First-principles data

Crystal, Symmetry, Case, Method, Remark, Result, experiment
CuP₂, P2₁/c, -, PBE, -, computed widest gap near the Fermi level 0.773 eV; computed gap between filled and empty levels 0.773 eV, band gap = 1.55 eV (optical absorption edge at room temperature)
NaAgClBr, R3m, "neutral bromine antisite on the chlorine site, 28-atom simulation cell", PBEsol, -, computed widest gap near the Fermi level 2.103 eV; computed gap between filled and empty levels 2.103 eV, -
ordered Ge₀.₅Si₀.₅O₂, Cmmm, -, LDA, -, computed widest gap near the Fermi level 2.609 eV; computed gap between filled and empty levels 2.609 eV, -
ordered Hf₀.₂₅Ti₀.₇₅O₂, Immm, "neutral vacancy on the titanium sublattice (site 2 of 2), 36-atom simulation cell", HSE06, "doubtful: the cell, or its vacuum, may be too small for this result", computed widest gap near the Fermi level 1.315 eV; largest spin moment on one atom 0.895 μB, -